Calculated properties

Within PET-OMAD-S (machine-learned potential), cubic NbSrO3 (+0.8% uniaxial strain along [111]) is found to have a volume of 13 Å^3/atom. In the lab, unstrained NbSrO3 (Pnma) shows a volume of 13.07 Å³/atom (diffraction).

Within DFT-LDA, alpha-Ge3N4 (+2% biaxial strain in the (0001) plane, other dimensions held) is found to have a CBM effective mass of 0.24 mₑ.

Within DFT (PBEsol), hcp Ag [P63/mmc] (remark: without LO-TO splitting) is found to have a highest phonon wavenumber at q = 0 (without LO–TO splitting) of 173 1/cm.

Within DFT (PBEsol), CdTiCo6C2 [P4/mmm] is found to have a volume of 11 Å^3/atom.

Ti2CN [R-3m] (on the lattice of Zr2CN) was studied in DFT (PBEsol) (remark: without LO-TO splitting), where its highest phonon wavenumber at q = 0 (without LO–TO splitting) equals 513 1/cm.

Within PET-MAD-S 1.6 (machine-learned potential), NbTaC2 [P-6m2] is found to have an incompressibility of 229 GPa.

ZrFe2Si2 [I4/mmm] (+2.4% biaxial strain in the (001) plane) was studied in DFT (PBE), where its density of states within about 0.2 eV of the Fermi energy equals 0.574 states/eV per atom, its E_strained − E_unstrained equals 12.68 meV atom⁻¹ and its mean biaxial stress (tension positive) equals 6.380 GPa.

Within r2SCAN meta-GGA, AlCo [P-6m2] is found to have a net spin moment of 0.5 μB/atom.

Within PBE+D3(BJ), LuPO4 [P21/c] (remark: doubtful: it includes the strain energy of another functional's geometry) is found to have a formation energy from the elements of -2.9 eV atom⁻¹. Experimentally, LuPO4 (I41/amd) has a formation enthalpy of -1956 kJ/mol (powder, 298.15 K, oxide-melt solution calorimetry).

InScN2 [P4/mmm] was studied in WC (remark: doubtful), where its hole conductivity effective mass (directional harmonic mean) equals 0.515 mₑ.

RuTiSi4 [R-3m] was studied in MACE-MPA-0 (machine-learned potential), where its volume equals 15 Å^3/atom.

Within DFT (PBE), Co2La2O3Se2 [I4/mmm] (no spin) is found to have a volume of 16 Å^3/atom. In the lab, Co2La2O3Se2 (I4/mmm) shows a volume of 16.95 Å³/atom (diffraction).

Within DFT (PBE), Ga4SbAs3 [P-43m] (on the lattice of In4SbAs3) (remark: doubtful; without LO-TO splitting) is found to have a highest phonon wavenumber at q = 0 (without LO–TO splitting) of 184 1/cm.

Mg2Pb [Fm-3m] (at 8 GPa) was studied in r2SCAN meta-GGA, where its volume equals 23 Å^3/atom. In experiments on Mg2Pb (Fm-3m) at ambient pressure, the volume is 26.62 Å³/atom (diffraction).

Within MACE-MPA-0 (machine-learned potential), Ni2Co2GeSi3 [Pm] (+2% uniaxial strain along [001], other dimensions held) is found to have an E_strained − E_unstrained of 3.657 meV atom⁻¹ and a uniaxial normal stress (compression negative) of 4.590 GPa.

SnHfSr2O6 [I4/m] (on the lattice of Sr2RuSnO6) was studied in DFT (PBEsol), where its mean nearest-neighbor separation equals 2.125 angstrom and its average nearest-neighbor distance at the 6-coordinate Hf site equals 2.030 angstrom.

CuAl4 [C2/m] (at 10 GPa) was studied in DFT (PBE), where its density of states within about 0.2 eV of the Fermi energy equals 0.356 states/eV per atom.

SiGe [P63mc] (+4.5% shear strain between [11-20] and [1-100]) was studied in LAK, where its theoretical smallest direct gap equals 0.608 eV.

TiNbCSn [P3m1] (at 0.5 GPa) was studied in r²SCAN+rVV10, where its average electron speed at the Fermi level equals 2.781 10⁵ m/s.

Within DFT (PBE), MgZnO2 [R3m] (remark: doubtful) is found to have a hole conductivity effective mass (directional harmonic mean) of 0.737 mₑ.

In3As2Sb [I-4m2] was studied in DFT-LDA, where its frequency of the lowest Γ-point optical mode (negative values denote imaginary frequencies) equals 40.96 1/cm.

Within DFT (PBEsol), Cu2Mg2SiGeO8 [Imm2] (+2.4% biaxial strain in the (100) plane) is found to have a unit-cell edge length a of 5.630 angstrom, a cell parameter along the b axis of 6.075 angstrom, a c of 8.251 angstrom, a ρ_calc of 4.760 g cm⁻³, a mean nearest-neighbor separation of 1.821 angstrom and a shortest Si–X distance (X in the first shell) of 1.678 angstrom.

TaTiN2 [P4/mmm] (+0.8% biaxial strain in the (001) plane) was studied in DFT-LDA, where its volume equals 10 Å^3/atom.

Ta2LiRbO6 [Fm-3m] (at 2.5 GPa) was studied in DFT (PBEsol), where its incompressibility equals 216 GPa.

Within DFT-LDA, PdNi4Zr [F-43m] is found to have a density of states within about 0.2 eV of the Fermi energy of 1.046 states/eV per atom.

Within DFT (PBE), In2MgSbP [P63mc] is found to have a formation energy from the elements of -0.2 eV atom⁻¹.

Within PBE+D3(BJ), TaWMo2Se8 [Cm] is found to have a shortest Mo–X distance (X in the first shell) of 2.536 angstrom and a maximum first-shell bond length around molybdenum of 2.546 angstrom.

Within DFT (PBEsol), SnZrBa2O6 [Fm-3m] is found to have a theoretical smallest direct gap of 4.213 eV. When BaZr0.5Sn0.5O3 (alloy, Pm-3m) is measured, the band gap is 4.2 eV (UV-vis diffuse reflectance at room temperature).

GeSnF4 [P4/nmm] was studied in rev-vdW-DF2, where its volume equals 15 Å^3/atom.

Pd2LaSi [R-3m] was studied in PET-OMat-S (machine-learned potential), where its stiffness matrix element C44 equals 11.40 GPa, its ν (Hill average) equals 0.400, its polycrystalline longitudinal sound velocity equals 3.940 km s⁻¹, its vt (polycrystal) equals 1.611 km s⁻¹ and its Debye temperature from elastic wave velocities equals 198.8 K.

Within DFT (PBE), α-CoSO4 (spins alternating (001) planes) is found to have a net spin moment of 0.0 μB/atom.

Cu7Zn [P2/m] was studied in DFT (PBE), where its unit-cell edge length a equals 4.466 angstrom, its cell parameter along the b axis equals 2.602 angstrom, its c equals 8.572 angstrom, its ρ_calc equals 8.642 g cm⁻³, its mean nearest-neighbor separation equals 2.570 angstrom and its interaxial angle β in the conventional cell equals 100.2 degrees.